Simulation summary

lithium metatitanate (Li2TiO3) in Cc by PBE -> formation energy -2.60 eV per atom; vs experimental value: Li2TiO3 (C2/c): formation enthalpy -1671 kJ/mol (298.15 K, National Bureau of Standards selected value)
BeSc2Si2 in P4/mbm by r2SCAN -> formation energy -0.60 eV per atom
KLaS2 in R-3m by r2SCAN -> formation energy -2.20 eV per atom
Ni6SbN2 in P-31m by r²SCAN+rVV10 -> formation energy 0.19 eV per atom
Au3Ho in I4/mmm, no spin by r2SCAN -> formation energy -0.74 eV per atom
Mo2PbS6Sn in P1 by r²SCAN+rVV10 -> formation energy -0.80 eV per atom
ZrNi4Ru in F-43m by PBEsol -> formation energy -0.25 eV per atom
Na4P2S7 in Fmm2 by r²SCAN+rVV10 -> formation energy -0.87 eV per atom
CaP2Ru2 in I4/mmm by PBEsol -> formation energy -0.98 eV per atom
rubidium hexafluorotantalate(V) (RbTaF6) in P63/mmc by r2SCAN -> formation energy -3.51 eV per atom
AlLi3S3 in C2 by r²SCAN+rVV10 -> formation energy -1.44 eV per atom
CaCd2As2 in P-3m1 by HSE06 -> formation energy -0.69 eV per atom
FeGe2I6 in C2/m by r²SCAN+rVV10 -> formation energy -0.24 eV per atom
K3O4Pt2 in Cmcm by r2SCAN -> formation energy -1.21 eV per atom
Cs4Te4Ti in P-421c by PBE -> formation energy -1.00 eV per atom
chromium(VI) oxide (CrO3) in Ama2 by r²SCAN+U+rVV10 -> formation energy -1.45 eV per atom; vs experimental value: formation enthalpy -585.8 kJ/mol (298 K)
Lu2Zn17 in R-3m by r2SCAN -> formation energy -0.24 eV per atom
Ti2Rh7Al4 in R-3m by r2SCAN -> formation energy -0.99 eV per atom
HgLiO in R-3m by r2SCAN -> formation energy -1.17 eV per atom
F5V2 in C2/c by r²SCAN+rVV10 -> formation energy -3.16 eV per atom
In2LaNi in Cmcm by r2SCAN -> formation energy -0.52 eV per atom
Br6CdRu in P312 by r²SCAN+rVV10 -> formation energy -0.59 eV per atom
AcO6Ra2Ta in R3 by r²SCANh -> formation energy -3.18 eV per atom
Ce2Pd6Cu11 in R-3m by PBE -> formation energy -0.29 eV per atom